Calculated properties

With SevenNet-l3i5 (machine-learned potential), we obtain for tetragonal NiZr<sub>4</sub>P (space group P4/mcc) an energy of formation of -0.6 eV/atom.

Calculations on TiTaW2Mo4 (space group R-3m) with PET-OMat-S (machine-learned potential) yield an energy of formation of -0.1 eV/atom.

Calculations on tetragonal Ag<sub>2</sub>BaO<sub>2</sub> (space group I4<sub>1</sub>/amd) with r2SCAN yield an energy of formation of -1.3 eV/atom.

Calculations on monoclinic silicon diselenide (SiSe<sub>2</sub>) (space group P2<sub>1</sub>/c) with vdW-DF-cx (remark: doubtful: it includes the strain energy of another functional's geometry) yield an energy of formation of -0.4 eV/atom. In the lab, SiSe2 (Ibam) shows a formation enthalpy of -180 kJ/mol, or -0.61 eV/atom (298 K, thermochemical tables).

Calculations on Li2PtBr6 (space group P-31m) with MACE-MPA-0+D3(BJ) (machine-learned potential) yield an energy of formation of -1.1 eV/atom.

With HSE06, we obtain for tetragonal Ru<sub>4</sub>NbTi<sub>3</sub> (space group P4/mmm) (remark: doubtful: it includes the strain energy of another functional's geometry) an energy of formation of -0.9 eV/atom.

Calculations on monoclinic ZnBeS<sub>2</sub> (space group Cm) with BEEF-vdW (remark: doubtful: it includes the strain energy of another functional's geometry) yield an energy of formation of -1.0 eV/atom.

With HSE06, we obtain for monoclinic LuY<sub>2</sub>Fr<sub>3</sub>S<sub>6</sub> (space group C2/m) an energy of formation of -2.0 eV/atom.

Calculations on orthorhombic Ga<sub>6</sub>Sc<sub>4</sub>Y<sub>2</sub>La<sub>3</sub> (space group F222) with PBEsol yield an energy of formation of -0.5 eV/atom.

With r2SCAN, we obtain for KInIBr2 (space group P1) an energy of formation of -1.4 eV/atom.

With r2SCAN, we obtain for orthorhombic lanthanum niobate (LaNbO<sub>4</sub>) (space group Cmc2<sub>1</sub>) an energy of formation of -3.5 eV/atom.

Calculations on CuAuSn (space group F-43m) with TM (remark: doubtful: it includes the strain energy of another functional's geometry) yield an energy of formation of 0.0 eV/atom.

With PBEsol, we obtain for monoclinic NiCo<sub>2</sub>PtGe<sub>4</sub> (space group Pm) an energy of formation of -0.4 eV/atom.

Calculations on tetragonal PtCs<sub>2</sub>H<sub>4</sub> (space group P4<sub>2</sub>/mnm) with PBEsol yield an energy of formation of -0.4 eV/atom.

With SOGGA, we obtain for orthorhombic TlSbO<sub>4</sub> (space group Cmmm) an energy of formation of -1.1 eV/atom.

Calculations on Si6CSn2Ge3 (space group C2) with WC (remark: doubtful: it includes the strain energy of another functional's geometry) yield an energy of formation of 0.2 eV/atom.